DFT results

## Fe3PtNi2 in C2/m
PET-OMat-S (machine-learned potential) results
min. optical phonon freq. at Γ (imag. as negative): 124.1 cm^-1

## trigonal CrMoN2 in P-3m1
revPBE results
min. optical phonon freq. at Γ (imag. as negative): 168.7 cm^-1

## orthorhombic HfZrSi4 in F222
PET-OMAD-S (machine-learned potential) results
min. optical phonon freq. at Γ (imag. as negative): 127.9 cm^-1

## cubic Ba2ScSbS6 in Fm-3m
PET-OMat-S (machine-learned potential) results
min. optical phonon freq. at Γ (imag. as negative): -101.6 cm^-1

## In4Se3S in P3m1
PET-OMAD-S+D3(BJ) (machine-learned potential) results
min. optical phonon freq. at Γ (imag. as negative): 22.08 cm^-1

## WS3 in P4/nmm
LDA results
min. optical phonon freq. at Γ (imag. as negative): -96.00 cm^-1

## hexagonal LiCaP in P-62m
PBEsol results
min. optical phonon freq. at Γ (imag. as negative): 149.9 cm^-1

## trigonal WMo2 in P-3m1, +3% strain applied along the [0001] axis
EAM (force field) results
min. optical phonon freq. at Γ (imag. as negative): 163.2 cm^-1

## cubic Al3InP4 in P-43m, ε_biax = +1% in the (001) plane, all other strains zero
SevenNet-l3i5 (machine-learned potential) results
min. optical phonon freq. at Γ (imag. as negative): 103.4 cm^-1

## cubic NiCu2 in Fm-3m, same cell size and shape as NiPt2
LDA results
min. optical phonon freq. at Γ (imag. as negative): 128.6 cm^-1

## tetragonal Ba2TaSnO6 in P4/mmm
MACE-MPA-0 (machine-learned potential) results
min. optical phonon freq. at Γ (imag. as negative): -57.70 cm^-1

## hexagonal LaY in P-6m2, under 4 GPa
LDA results
min. optical phonon freq. at Γ (imag. as negative): 46.03 cm^-1

## CuPt-ordered InGaSb2
r2SCAN results
min. optical phonon freq. at Γ (imag. as negative): 33.00 cm^-1

## tetragonal Pb2ZrTiO6 in I4/m
PBEsol results
min. optical phonon freq. at Γ (imag. as negative): -72.86 cm^-1
average high-frequency dielectric constant: 7.588
isotropically averaged refractive index n(λ → ∞): 2.755
linear birefringence (e-ray index minus o-ray index): 0.022
observed: PbZr0.5Ti0.5O3 (alloy, P4mm): refractive index = 2.54 (film, ellipsometry at 633 nm); PbZr0.5Ti0.5O3 (perovskite, P4mm): electronic permittivity = 5.64 (film, spectroscopic ellipsometry)

## hexagonal CaLiAs in P-62m
PBE results
min. optical phonon freq. at Γ (imag. as negative): 116.5 cm^-1

## orthorhombic Ge5Si in Imm2, -3% strain applied along the [100] axis
Tersoff (force field) results
min. optical phonon freq. at Γ (imag. as negative): 135.7 cm^-1

## rhombohedral IrCo3Si4 in R3, -1% strain applied along the [0001] axis
r2SCAN results
min. optical phonon freq. at Γ (imag. as negative): 150.4 cm^-1

## ZrTe2, two-dimensional crystal, isotropic in-plane strain of +6%
PET-OMAD-S (machine-learned potential) results
min. optical phonon freq. at Γ (imag. as negative): 96.52 cm^-1

## tetragonal Fe2CoNi in P4/mmm
PET-OMat-S (machine-learned potential) results
min. optical phonon freq. at Γ (imag. as negative): 181.3 cm^-1

## LiAg2As in Fm-3m
SevenNet-l3i5 (machine-learned potential) results
min. optical phonon freq. at Γ (imag. as negative): 38.40 cm^-1

## tetragonal TiGa in P4/nmm, same cell size and shape as TiAl
LDA results
min. optical phonon freq. at Γ (imag. as negative): -47.30 cm^-1

## cubic Cs2SiF6 in Fm-3m, same cell size and shape as Cs2GeF6
PBEsol results
min. optical phonon freq. at Γ (imag. as negative): 55.74 cm^-1
average high-frequency dielectric constant: 2.015
isotropically averaged refractive index n(λ → ∞): 1.419
linear birefringence (e-ray index minus o-ray index): 0.000
observed: unstrained Cs2SiF6 (cubic, Fm-3m): refractive index = 1.391 (at 589 nm)

## tetragonal In3GaSe4 in I-42m
PBEsol results
min. optical phonon freq. at Γ (imag. as negative): -26.87 cm^-1

## trigonal Hg2Zn2S3Se in P3m1
PET-OMat-S (machine-learned potential) results
min. optical phonon freq. at Γ (imag. as negative): 25.33 cm^-1

## rhombohedral ScIn2AlO6 in R3
MACE-MPA-0+D3(BJ) (machine-learned potential) results
min. optical phonon freq. at Γ (imag. as negative): 137.2 cm^-1

## TiBiFe2O6 in R3
CHGNet 0.3.0 (machine-learned potential) results
min. optical phonon freq. at Γ (imag. as negative): 86.93 cm^-1

## tetragonal SrNi2As2 in I4/mmm
RPBE results
min. optical phonon freq. at Γ (imag. as negative): -63.09 cm^-1

## tetragonal In2AlSb3 in I-4m2, (001) biaxial strain, ε = +1%
PET-OMat-S (machine-learned potential) results
min. optical phonon freq. at Γ (imag. as negative): 39.69 cm^-1

## monoclinic Al2GeSiO7 in Cm
SevenNet-l3i5 (machine-learned potential) results
min. optical phonon freq. at Γ (imag. as negative): -40.55 cm^-1

## tetragonal MoRu in P4/mmm
PET-OMAD-S (machine-learned potential) results
min. optical phonon freq. at Γ (imag. as negative): 148.8 cm^-1

## tetragonal CoPt2Si6 in I4/mmm
PET-OMat-S (machine-learned potential) results
min. optical phonon freq. at Γ (imag. as negative): 65.52 cm^-1

## InGaAlSb3 in Imm2, +0.5% uniaxial strain along [001]
PBEsol results
min. optical phonon freq. at Γ (imag. as negative): 41.06 cm^-1